Crystal & Symmetry & System & Functional & Remark & Result & experiment \\
\hline
Ta$_{2}$MoN$_{3}$ & R32, rhombohedral & - & DFT-r2SCAN & - & density 13.12 g/cm³; mean distance to the nearest neighbour 2.201 Å; lattice constant a 5.058 Å; lattice constant c 8.567 Å; mean distance from Mo to its 6 nearest neighbours 2.218 Å; mean distance from Ta to its 6 nearest neighbours 2.205 Å & - \\
HgCd$_{3}$Se$_{3}$Te & P3m1, trigonal & - & M06-SX & - & calculated band gap 0.54 eV & - \\
GeSi$_{4}$ & C2/m, monoclinic & - & PET-OMat-S (machine-learned potential) & - & formation energy 0.01 eV per atom & - \\
PtPd2Si4 & R-3m & at 3 GPa & DFT-r2SCAN & - & volume 15.6 Å³ per atom & - \\
NaAlAsH & P6$_{3}$mc, hexagonal & external pressure of 6 GPa & HLE16 & - & mean electronic relative permittivity 5.435; long-wavelength refractive index (mean over directions) 2.331; birefringence (extraordinary less ordinary index) -0.473 & - \\
NiAl$_{2}$ & Cmmm, orthorhombic & - & DFT-r2SCAN & - & lowest optical phonon at the zone centre (negative if imaginary) 134.8 cm⁻¹ & - \\
YLaRu$_{2}$Sn$_{2}$ & P4mm, tetragonal & - & DFT (LDA) & - & calculated band gap 0.00 eV & - \\
rutile VO2 & P42/mnm & - & DFT-HSE06 & - & lowest optical phonon at the zone centre (negative if imaginary) -201.1 cm⁻¹ & - \\
Nb$_{3}$As & Pm$\bar{3}$n, cubic & - & WC & - & calculated band gap 0.00 eV & Nb3As (Ti3P type, P42/n): band gap 0 eV (a metal, no gap) \\
Pb$_{2}$SiGe$_{3}$ & Cm, monoclinic & - & SOGGA & - & formation energy 0.25 eV per atom & - \\
Na3TiF7 & R3m & - & DFT-r2SCAN & - & volume 12.7 Å³ per atom & - \\
AuCuIn$_{2}$O$_{4}$ & P$\bar{6}$m2, hexagonal & external pressure of 4 GPa & DFT-PBEsol & - & volume 13.7 Å³ per atom & - \\
ScS & P$\bar{6}$m2, hexagonal & with the lattice vectors of ScSe & DFT-r2SCAN & - & resistivity times mean free path, ρλ (in the basal plane) 9.410 10⁻¹⁶ Ω m²; resistivity times mean free path, ρλ (along c) 13.78 10⁻¹⁶ Ω m² & - \\
In5GaP4As2 & P3m1 & - & DFT (LDA) & doubtful: it includes the strain energy of another functional's geometry & formation energy -0.21 eV per atom & - \\
Ca$_{2}$RuPtO$_{6}$ & C2/m, monoclinic & - & DFT (LDA) & - & density of states within about 0.4 eV of the Fermi level 0.370 states/eV per atom; spin polarisation near the Fermi level -6.24 %; largest spin moment on one atom 1.005 μB & - \\
BN & P$\bar{6}$m2, hexagonal & +1.5% uniaxial deformation along [0001] & DD-PBE0 & - & calculated band gap 6.51 eV & unstrained BN (P-6m2): optical gap 6.04 eV (deep-UV cryogenic micro-photoluminescence of the exciton) \\
NbV$_{3}$Au$_{2}$ & P$\bar{1}$, triclinic & - & DFT-r2SCAN & - & volume 15.5 Å³ per atom & - \\
AgGaGeO$_{4}$ & I$\bar{4}$, tetragonal & - & DFT-PBEsol & - & volume 14.6 Å³ per atom & - \\
Pb$_{6}$S$_{5}$Se & C2/m, monoclinic & - & DFT-HSE06 & doubtful & hole mass (harmonic mean over directions) 0.143 m_e & - \\
Hf$_{3}$Si & I4/mmm, tetragonal & - & DFT-PBEsol & - & phonon-limited resistivity at 300 K 45.6 μΩ cm & - \\
Ga$_{7}$AlN$_{4}$P$_{4}$ & P3m1, trigonal & - & DFT-PBEsol & - & bulk modulus 114 GPa & - \\
CdZnS$_{2}$ & P3m1, trigonal & - & DFT-r2SCAN & - & volume 22.4 Å³ per atom & - \\
Mo$_{8}$FeW & P$\bar{1}$, triclinic & - & PET-OMat-S (machine-learned potential) & not the ground state & bulk modulus 229 GPa & - \\
YNbO$_{4}$ & P2/c, monoclinic & +1.2% uniaxial deformation along [100] & DFT-PBEsol & - & calculated band gap 3.38 eV & unstrained YNbO4 (monoclinic fergusonite, C2/c): band gap 4.56 eV (powder, 300 K, diffuse reflectance) \\